1. MoWPt₄Pd₄ (No. 11), SL with (m, n) = (2, 2): GAM DOS within ~0.4 eV of EF 0.787 states/eV per atom
2. MnCoNi₂ (No. 123): SCAN+rVV10 (remark: doubtful: it relaxed to a cell whose proportions differ from the given one's by over 8%) DOS within ~0.4 eV of EF 0.561 states/eV per atom, spin polarisation near the Fermi level -35.17 %, maximum site-projected spin moment 3.611 μB
3. TiCoCu (No. 63): optB88-vdW DOS within ~0.4 eV of EF 0.517 states/eV per atom
4. PtSn4-type IrSn₄: PBEsol DOS within ~0.4 eV of EF 0.368 states/eV per atom
5. ZrTiNi4 (Cmmm): vdW-DF-cx DOS within ~0.4 eV of EF 0.951 states/eV per atom
6. CaFeRuNi₃ (No. 191), SL with (m, n) = (2, 2): PBEsol DOS within ~0.4 eV of EF 1.126 states/eV per atom, spin polarisation near the Fermi level -34.95 %, maximum site-projected spin moment 2.670 μB
7. A15 V3Pt (Pm-3n): HSE12 DOS within ~0.4 eV of EF 0.676 states/eV per atom
8. VZnAl₂ (No. 119): MS2 DOS within ~0.4 eV of EF 0.559 states/eV per atom
9. CaYSe₂ (No. 123): rMS-RPBEl DOS within ~0.4 eV of EF 0.307 states/eV per atom
10. La2Ni2SnSiN2 (P21/m), 2 + 2 superlattice: r2SCAN+rVV10 DOS within ~0.4 eV of EF 0.404 states/eV per atom
11. Mg₂SiAl₂ (No. 10): MS0 DOS within ~0.4 eV of EF 0.366 states/eV per atom
12. NbNi2 (Immm): PBEsol DOS within ~0.4 eV of EF 0.740 states/eV per atom
13. Sc₄Ir₂CoNi (No. 166), SL with (m, n) = (1, 1): LDA DOS within ~0.4 eV of EF 0.516 states/eV per atom
14. TaTi (Pm-3m), 1 + 1 superlattice: r2SCAN DOS within ~0.4 eV of EF 1.741 states/eV per atom
15. fluorite-type platinum dialuminide (No. 225): HSE06 DOS within ~0.4 eV of EF 0.337 states/eV per atom, Voigt–Reuss–Hill shear modulus 41.51 GPa, polycrystalline Young's modulus (Hill) 113.3 GPa, elastic constant C11 186.5 GPa, elastic constant C12 116.8 GPa, elastic constant C44 46.63 GPa
16. HfZrB₄ (No. 191), SL with (m, n) = (1, 1): optB88-vdW DOS within ~0.4 eV of EF 0.104 states/eV per atom, Voigt–Reuss–Hill shear modulus 231.0 GPa, polycrystalline Young's modulus (Hill) 527.1 GPa, elastic constant C11 569.7 GPa, elastic constant C12 65.75 GPa, elastic constant C13 124.8 GPa [observed: HfZrB4 (alloy, P6/mmm): Young's modulus = 528.2 GPa (98% dense, micro-indentation)]